crystal	space group	system	functional	remark	result	experimental value
HfSiO4	P-6m2	+2% equibiaxial strain in (10-10), other strain components zero	HSEsol	-	computed minimum vertical band gap 6.287 eV	-
rutile GeO2	P42/mnm	+2% [100] uniaxial strain, lateral dimensions fixed	GGA-PBEsol	-	static relative permittivity 14.9	unstrained GeO2 (P42/mnm): static permittivity = 14.5 (single crystal, in the basal plane, infrared reflectance)
InS	-	free-standing 2D crystal	PET-OMat-S (machine-learned potential)	-	ΔHf -0.54 eV/atom	-
SnGe	P63/mmc	-	PET-MAD-S 1.6 (machine-learned potential)	doubtful: it relaxed to a cell whose proportions differ from the given one's by over 8%	ΔE (vs. P2/c phase) 44.56 meV per atom	-
PbMn3V4O12	Im-3	-	GGA-PBE	-	magnetic moment per atom 0.95 Bohr magnetons per atom	-
Sn3SSe4Te	P3m1	-	r²SCAN	-	density of states within about 0.2 eV of the Fermi energy 0.149 states/eV per atom	-
BaHgF4	R-3m	-	GW (G0W0@PBE)	-	computed minimum vertical band gap 4.622 eV	-
La2TaNbO8	C2	-2.25% biaxial strain in the (100) plane, other dimensions held	PET-OMat-S+D3(BJ) (machine-learned potential)	-	energy difference ΔE with respect to the unstrained lattice 13.07 meV per atom; mean biaxial stress (tension positive) -7.198 GPa	-